How well do first-principles methods describe C2H6ON2 (P21/c)?

### Volume
| source | value | notes |
|---|---|---|
| r2SCAN+rVV10 | 7.65 Å³/atom | calculated |
| expt. | 8.20 Å³/atom | 100 K, diffraction |